DFT results

LDA gives Mo2SSe3 (P-3m1, no. 164) a cell volume per atom of 19.0 Å^3/atom.

PET-OMat-S (machine-learned potential) gives the gallium aluminum nitride Ga5AlN6 (R3, no. 146) a bulk elastic modulus of 172 GPa.

EAM (force field) gives Mo2Pt3Pd (Pmm2) (+2% biaxial strain in the (001) plane) a cell volume per atom of 15.7 Å^3/atom.

GGA-PBEsol gives cubic BaFeO3 (biaxially strained by -1% in the (001) plane) a cell volume per atom of 11.6 Å^3/atom. As measured, unstrained BaFeO3 (R3m) has a volume of 13.08 Å³/atom (293 K, diffraction).

GFN1-xTB (tight binding) predicts that the zirconium titanium selenide Zr3TiSe8 (Pmm2, no. 25) (remark: doubtful: it relaxed to a cell whose proportions differ from the given one's by over 8%) has a cell volume per atom of 23.8 Å^3/atom.

GGA-PBE gives KScHf2O6 (P4/mmm) (remark: doubtful: it includes the strain energy of another functional's geometry) a heat of formation of -2.88 eV per atom.

GGA-PBEsol gives Pb4S3Se (Cmmm, no. 65) (biaxially strained by +3% in the (001) plane) (remark: doubtful: it includes the strain energy of another functional's geometry) a strain energy of 31.53 meV atom⁻¹.

PET-MAD-S 1.6+D3(BJ) (machine-learned potential) predicts that Al6PAs3Sb2 (Pmm2, no. 25) has a cell volume per atom of 24.2 Å^3/atom.